Calculated properties

TiMoTe4 [P-6m2] (at 6 GPa) was studied in rev-vdW-DF2, where its lattice constant a equals 3.527 Å, its lattice constant c equals 13.10 Å, its density equals 7.700 g/cm³, its mean distance to the nearest neighbour equals 2.720 Å and its mean distance from the Te site to its 3 nearest neighbours equals 2.720 Å.
Within SevenNet-0 (machine-learned potential), W$_6$C$_5$ (tungsten carbide) [C2/m, no. 12] (+1.5% uniaxial strain along [100], other dimensions held) is found to have an energy relative to the unstrained cell of 2.901 meV/atom and a uniaxial stress, positive in tension of 5.536 GPa.
Within PBE+D3(BJ), BiAlO$_3$ (bismuth aluminum oxide) [P6$_3$/mmc, no. 194] (on the lattice of LuAlO3) is found to have a hole mass (harmonic mean over directions) of 1.219 m_e.
Within PET-OMat-S (machine-learned potential), W2CrO9 [Cmmm] (remark: without LO-TO splitting) is found to have a highest zone-center phonon frequency of 872 cm-1.
When unstrained SnSe2 (P-3m1) is measured, the smallest direct gap is 1.62 eV (optical measurement). Within HSE06+D3(BJ), CdI2-type tin diselenide (-1% biaxial strain in the (0001) plane) is found to have a calculated smallest direct gap of 1.843 eV.
Within RPBE, ordered Ba$_{0.5}$Ca$_{0.5}$Hf$_{0.5}$Ti$_{0.5}$O$_3$ [F$\bar{4}$3m, no. 216] (remark: without LO-TO splitting) is found to have a highest zone-center phonon frequency of 782 cm-1.
ordered InGa$_{0.5}$Al$_{0.5}$S$_3$ [P$\bar{6}$m2, no. 187] (at 1 GPa) was studied in DFT (r2SCAN), where its lattice constant a equals 3.939 Å, its lattice constant c equals 15.38 Å, its density equals 4.168 g/cm³, its mean distance to the nearest neighbour equals 2.432 Å, its shortest distance from Al to its first shell of neighbours equals 2.274 Å and its longest distance from Al to its first shell of neighbours equals 2.450 Å.
Within hybrid DFT (HSE06), Ag$_6$GeCrS$_8$ [Pm, no. 6] (+2% biaxial strain in the (010) plane) is found to have a calculated smallest direct gap of 0.922 eV.